Calculated properties

As measured, Tl2PbHfSe4 (C2/c) has a volume of 27.82 Å³/atom (296 K, diffraction). Calculations on Tl2PbHfSe4 (C2/c) with r2SCAN+rVV10 yield a volume of 28.0 Å³ per atom.

With DFT (r2SCAN), we obtain for Y3Pt7Si4 (C2/m) a volume of 17.0 Å³ per atom.

Measurements on SrMn(SeO3)2 (P21/c) find a volume of 15.74 Å³/atom (298 K, diffraction). Calculations on SrMn(SeO3)2 (P2_1/c) with r2SCAN+U yield a volume of 15.9 Å³ per atom.

Calculations on NbPd6Al (P4/mmm) with DFT (r2SCAN) yield a volume of 14.9 Å³ per atom.

With B3LYP, we obtain for Zn16Ga7BO16N8 (Pm) a volume of 11.8 Å³ per atom.

With r2SCAN+rVV10, we obtain for HfSe5 (Cmcm) a volume of 26.0 Å³ per atom.

Calculations on CdGaSbS (Pca2_1) with r2SCAN+rVV10 yield a volume of 26.6 Å³ per atom.

Calculations on Pd13Zn3 (I4/mmm) with DFT (r2SCAN) yield a volume of 14.6 Å³ per atom.

Experimentally, K2GeAs2 (Ibam) has a volume of 30.58 Å³/atom (diffraction). Calculations on K2GeAs2 (Ibam) with HSE06+D3 yield a volume of 28.8 Å³ per atom.

Calculations on AuPO4 (C2/c) with r2SCAN+rVV10 yield a volume of 13.5 Å³ per atom.

With r2SCAN+rVV10, we obtain for W5N6 (P6_3/mcm) a volume of 10.4 Å³ per atom.

In experiments on TlTaS3 (Pnma), the volume is 22.97 Å³/atom (diffraction). With r2SCAN+rVV10, we obtain for TlTaS3 (Pnma) a volume of 23.0 Å³ per atom.

Calculations on Nb3VS6 (P6_322) with DFT (r2SCAN) yield a volume of 17.8 Å³ per atom.

With DFT (r2SCAN), we obtain for ZrGeTe3 (R-3) a volume of 31.2 Å³ per atom.

Calculations on Zn12W11TeO48 (C2) with r2SCANh yield a volume of 10.9 Å³ per atom.

Calculations on Ca3Ru2O7 (Cmc21) with r2SCAN+U yield a volume of 12.2 Å³ per atom.

With DFT (r2SCAN), we obtain for Ca24Ru5VO36 (P-3) a volume of 12.7 Å³ per atom.

Calculations on TiW2O8 (C2/m) with optB86b-vdW yield a volume of 13.7 Å³ per atom.

Calculations on Y3MnNi8 (R3m) with DFT (r2SCAN) yield a volume of 14.3 Å³ per atom.

Calculations on Al2Te3 (Cc) with DFT (r2SCAN) yield a volume of 32.7 Å³ per atom.

With r2SCAN+rVV10, we obtain for Rb2HgPdBr6 (I4/mmm) a volume of 32.3 Å³ per atom.

Calculations on Lu3P2S (P-3m1) with DFT (r2SCAN) yield a volume of 20.5 Å³ per atom.

Calculations on ZrBeB (P-6m2) with DFT (r2SCAN) yield a volume of 11.7 Å³ per atom.

Calculations on Sc5SeS4 (R-3m) with DFT (PBEsol) yield a volume of 17.6 Å³ per atom.